DFT results

| Compound | Space group | Method | Result | lab value |
|---|---|---|---|---|
| Hf2TiNiCu2Al3 | Amm2 | DFT (r2SCAN) | mean atoms-in-molecules (AIM) basin volume for Hf 14.7 Å3; mean atoms-in-molecules (AIM) basin volume for Ti 11.3 Å3; mean atoms-in-molecules (AIM) basin volume for Ni 24.5 Å3; mean atoms-in-molecules (AIM) basin volume for Cu 22.2 Å3; mean atoms-in-molecules (AIM) basin volume for Al 9.6 Å3 | - |
| orthorhombic Nb5Au | Cmmm, No. 65 | DFT (r2SCAN) | compression modulus 185 GPa | - |
| monoclinic Ag6Au2Zn | C2/m, No. 12 | DFT (r2SCAN) | calculated density 11.9 g/cm^3 | - |
| trigonal NaMgScF6 | P-31c, No. 163 | DFT (r2SCAN) | cell volume per atom 13.0 A^3/atom | - |
| rhombohedral NaTl2AsCl6 | R-3, No. 148 | hybrid DFT (HSE06) | theoretical band-gap energy 4.07 eV | - |
| orthorhombic TiTaPt2 | Cmmm, No. 65 | DFT (r2SCAN) | mean atoms-in-molecules (AIM) basin volume for Ti 9.9 Å3; mean atoms-in-molecules (AIM) basin volume for Ta 13.6 Å3; mean atoms-in-molecules (AIM) basin volume for Pt 19.8 Å3 | - |
| monoclinic Rb2IrCl2F4 | C2/m, No. 12 | hybrid DFT (HSE06) | theoretical band-gap energy 2.22 eV | - |
| monoclinic Ca16Mg12Pd | Cm, No. 8 | DFT (r2SCAN) | nearest-neighbour Mg–Pd distance 2.88 Å; nearest-neighbour Ca–Pd distance 2.99 Å; nearest-neighbour spacing d(Mg–Mg) 3.05 Å; nearest-neighbour Ca–Mg distance 3.40 Å | - |
| rhombohedral Ta4Nb3 | R-3m, No. 166 | DFT (r2SCAN) | compression modulus 191 GPa | - |
| ε-Cu3Sb | Pmmn | DFT (r2SCAN) | real permittivity ε′ at 633 nm -4.9; imaginary dielectric function ε_2(633 nm) 30 | - |
| tetragonal Zr2AgSn | P4/mmm, No. 123 | DFT (r2SCAN) | elastic modulus c11 133 GPa; elastic modulus c12 87.1 GPa; elastic modulus c13 101 GPa; elastic modulus c33 145 GPa; elastic modulus c44 73.9 GPa; elastic modulus c66 17.9 GPa | - |
| orthorhombic (NH4)2TiF5 | Pnma, No. 62 | r2SCAN+U+rVV10 | cell volume per atom 8.2 A^3/atom | volume 8.31 Å³/atom (293 K, diffraction) |
| orthorhombic CsSr2BiO5 | Immm, No. 71 | DFT (r2SCAN) | O 2p electron count per atom (filled states) 5.2; band center ε_2p − E_VBM of occupied O states -1.33 eV | - |
| hexagonal Ca6PtTe2 | P-62m, No. 189 | r2SCAN+rVV10 | Ca 3d projected DOS at the Fermi level (states/eV per Ca atom) 0.41; Pt 5d projected DOS at the Fermi level (states/eV per Pt atom) 0.094; Te 5s projected DOS at the Fermi level (states/eV per Te atom) 0.009; Te 5p projected DOS at the Fermi level (states/eV per Te atom) 0.059 | - |
| trigonal Sr2AgIn6 | P-3m1, No. 164 | DFT (r2SCAN) | absorption cross section per unit volume of a small sphere in water from 400 to 700 nm 17 μm²/μm³; absorption cross section per unit volume of a small sphere in water from 700 to 1350 nm 3.8 μm²/μm³ | - |
| tetragonal PuAuAs2 | P4/nmm, No. 129 | DFT (r2SCAN) | magnetic moment per atom 0.00 μB/atom | - |